With r²SCAN+U, we obtain for orthorhombic Cu2F3 in Imm2 a volume of 12.2 Å³/atom.
Calculations on monoclinic RuMgY in P2_1/c with r²SCAN yield a volume of 21.7 Å³/atom.
Calculations on monoclinic ordered Rb1.5K0.5InBr3 in C2/m with r²SCAN+rVV10 yield a volume of 37.7 Å³/atom.
With r²SCAN, we obtain for orthorhombic AuCu3Ba4 in Pmm2 a volume of 33.5 Å³/atom.
Calculations on rhombohedral BiY2NaO6 in R3 with r²SCAN yield a volume of 14.4 Å³/atom.
Calculations on Cu2Au6Al in P42/mnm with r²SCAN yield a volume of 15.8 Å³/atom.
Calculations on Ag2CuBr2Cl in Cmc21 with r²SCAN+rVV10 yield a volume of 22.6 Å³/atom.
Calculations on orthorhombic Ga4PbCaO8 in Imm2 with r²SCAN yield a volume of 13.6 Å³/atom.
With r²SCAN+rVV10, we obtain for tetragonal ordered Cs0.6Na0.4I0.6Cl0.4 in I4/mmm a volume of 42.0 Å³/atom.
Calculations on hexagonal GaNi3Ta2 in P6_3/mmc with r²SCAN yield a volume of 13.2 Å³/atom.
Calculations on cubic AlPu3 in Pm-3m with r²SCAN yield a volume of 25.1 Å³/atom.
Calculations on monoclinic VUKO6 in P2_1/c with r²SCAN yield a volume of 16.7 Å³/atom. Experimentally, VUKO6 (P21/c) has a volume of 15.65 Å³/atom (diffraction).
Calculations on trigonal NpLi2Cs3Br9 in P-3m1 with r²SCAN+U yield a volume of 35.0 Å³/atom.
Calculations on trigonal Pd2NaK3F9 in P-3m1 with r²SCAN yield a volume of 15.0 Å³/atom.
Calculations on monoclinic Pd2MnTe3 in C2/m with r²SCAN yield a volume of 24.3 Å³/atom.
Calculations on triclinic C4H12Co2N2O8P2 in P-1 with r²SCAN+U+rVV10 yield a volume of 8.7 Å³/atom. Experiment gives it a volume of 9.06 Å³/atom (293 K, diffraction).